NaRbS₂Zn (C2/c, monoclinic) by DFT (LDA) -> V/N 24 A^3/atom
Al₂As₂GaSb (Imm2, orthorhombic), biaxially strained by +3.6% in the (010) plane by DFT-PBEsol -> V/N 26 A^3/atom
ordered BiAl₀.₇₅Ga₀.₂₅O₃ (P-1, triclinic) by OFR2 -> V/N 11 A^3/atom
AgGaMg₂O₄ (I-42m, tetragonal) by DFT-r2SCAN -> V/N 13 A^3/atom
CdLiO₂Rb (P3m1, trigonal) by optB86b-vdW -> V/N 16 A^3/atom
CdLaZnZr (I4/mmm, tetragonal) by DFT-r2SCAN -> V/N 24 A^3/atom
ordered Sr₀.₅Ca₀.₅Sb₂ (P-1, triclinic), biaxially strained by +0.5% in the (001) plane by r²SCAN+rVV10 -> V/N 31 A^3/atom
AsGa₄NP₂ (R3m, rhombohedral) by DFT-PBEsol -> V/N 18 A^3/atom
bromine (Br) (P2₁/c, monoclinic) by DFT (LDA) -> V/N 28 A^3/atom; vs measured: Br (Cmce): volume 32.25 Å³/atom (80 K, diffraction)
ordered PbGe₀.₅Si₃.₅ (Imm2, orthorhombic) by DFT-r2SCAN -> V/N 24 A^3/atom
AuFe (P4/nmm, tetragonal) by DFT-HSE06 -> V/N 15 A^3/atom
ordered Mg₀.₂Zn₀.₈S₀.₆Te₀.₄ (R3m, rhombohedral) by DFT-HSE06 -> V/N 24 A^3/atom